DFT results

compound & space group & case & theory & remark & result & expt. \\
\hline
hexagonal ScTlS$_2$ & P6$_3$/mmc & Sn$_\text{Sc}$ defect, 25% Sn & PBE & - & unit cell dimension a 3.819 angstrom; lattice parameter c 15.13 angstrom; mean dopant-site bond length (CN = 6) 2.710 angstrom; per-atom volume change ΔV/V$_0$ 1.951 % & - \\
AlInO3 & P63/mmc & - & PBE0@PBE & - & calculated band gap E$_g$ 4.7 eV & - \\
rhombohedral BiSbSe$_3$ & R3m & 2D sheet, 3 layers & PBEsol+D3(BJ) & doubtful & electron affinity 5.1 eV & - \\
CsCl-type AgSc (110) & - & 9.6 Å film & WC & - & average DOS within approximately ±0.2 eV of the Fermi level 1.036 states/eV per atom & - \\
fergusonite LaNbO4 & C2/c & (010) surface, 5.7 Å film & HSE06@PBE & doubtful & electron affinity 1.2 eV & - \\
monoclinic Cs$_4$RbF$_5$ (010) & C2/m & 4.3 Å film & HSE06@PBE & - & calculated band gap E$_g$ 6.2 eV & - \\
tetragonal IrCoCuAl$_3$ & P4mm & Ga$_\text{Al}$ defect (next to 4 Cu and 4 Ir), 1 in 12 & LDA & doubtful: it includes the strain energy of another functional's geometry & ΔE$_{sub}$ 0.8 eV & - \\
A15 V$_3$Co & - & Ga$_\text{Co}$ defect, 25% Ga & LDA & - & average DOS within approximately ±0.4 eV of the Fermi level 1.131 states/eV per atom & - \\
trigonal SnSTe & P3m1 & - & r2SCAN & - & calculated band gap E$_g$ 0.0 eV & - \\
NaLiTa2O6 & R3 & neutral Ta vacancy (site 1 of 2), 40-atom cell, from the pure elements & PBE & doubtful: the run may have ended in a false, metastable or unconverged electronic or spin state & formation enthalpy 17.8 eV & - \\
orthorhombic GeSiO$_4$ & Cmmm & B$_\text{Si}$ defect, 1 in 8 & PBEsol & doubtful: it includes the strain energy of another functional's geometry & ΔE$_{sub}$ 5.4 eV & - \\
monoclinic YNbO$_4$ & P2/c & - & HSE06@PBE & - & calculated band gap E$_g$ 5.4 eV & YNbO4 (monoclinic fergusonite, C2/c): band gap 4.55 eV (powder, UV-vis diffuse reflectance) \\
4H-SiC & - & Ga$_\text{Si}$ defect (site 2 of 2), 1 in 16 & PBEsol & - & unit cell dimension a 3.093 angstrom; lattice parameter c 10.19 angstrom; mean dopant-site bond length (CN = 4) 2.013 angstrom; per-atom volume change ΔV/V$_0$ 1.371 % & - \\
trigonal TiMoS$_2$Se$_2$ & P3m1 & Se$_\text{S}^{0}$ defect (next to 3 Mo), 24-atom cell & GFN1-xTB (tight binding) & doubtful: it relaxed to a cell whose proportions differ from the given one's by over 8% & average DOS within approximately ±0.4 eV of the Fermi level 0.557 states/eV per atom & - \\
tetragonal Na$_4$SnS$_4$ (001) & P$\bar{4}$2$_1$c & 10.4 Å film & r2SCAN & doubtful: it includes the strain energy of another functional's geometry & surface energy γ 0.4 J m⁻² & - \\
monoclinic InScO$_3$ (100) & C2/m & 5.7 Å film & LDA & - & calculated band gap E$_g$ 1.9 eV & - \\